ZnTe (space group P6422, hexagonal) / DFT (PBE) / theoretical band gap: 0.3 eV; vs measured: ZnTe (F-43m): band gap = 2.39 eV (2 K)
hexagonal LiO, +0.75% equibiaxial strain in (0001) / GW (G₀W₀@PBE) / theoretical band gap: 5.3 eV; vs measured: unstrained LiO (P63/mmc): optical gap = 3.0 eV (powder, 295 K, UV/Vis diffuse reflectance)